Benchmark for CsCl-type YCu

Poisson's ratio. Calculations give 0.29 with PBEsol, 0.299 with PET-OMAD-S (machine-learned potential), 0.29 with r²SCAN, 0.296 with rVV10, 0.292 with PET-OMat-S (machine-learned potential), 0.284 with PBE, 0.345 with SevenNet-l3i5 (machine-learned potential) and 0.291 with MACE-MPA-0 (machine-learned potential). In the lab it is 0.3 (from measured elastic constants).

Superconducting temperature. Calculations give 0.34 K with r²SCAN, by McMillan's formula, 0.34 K with r²SCAN, by Allen and Dynes formula and 0.29 K with r²SCAN. Experiment gives 0.33 K (B2 (CsCl type)).

Lattice constant a. Calculations give 3.382 Å with LDA, 3.552 Å with vdW-DF2, 3.448 Å with optB86b-vdW, 3.463 Å with r²SCAN, 3.417 Å with HSE06+D3, 3.529 Å with LAK, 3.481 Å with PBE, 3.454 Å with MS2, 3.511 Å with revPBE, 3.424 Å with PBEsol, 3.489 Å with PBE0, 3.48 Å with r²SCAN0, 3.493 Å with HSE06 and 3.451 Å with r²SCAN+D4. In the lab it is 3.476 Å (CsCl type, 298 K), 3.477 Å (CsCl type) and 3.476 Å.

Bulk modulus. Calculations give 72.37 GPa with PET-OMAD-S (machine-learned potential), 69.9 GPa with PBE, 83.93 GPa with AM05, 71.01 GPa with MACE-MPA-0 (machine-learned potential), 69.74 GPa with PET-OMat-S (machine-learned potential), 69.31 GPa with SevenNet-l3i5 (machine-learned potential), 73.06 GPa with rVV10, 77 GPa with r²SCAN+rVV10, 75 GPa with r²SCAN, 77.79 GPa with PBEsol and 70.17 GPa with PET-MAD-S 1.6 (machine-learned potential). In the lab it is 70.1 GPa (single crystal, from measured single-crystal elastic constants) and 70.5 GPa (single crystal, from single-crystal elastic constants).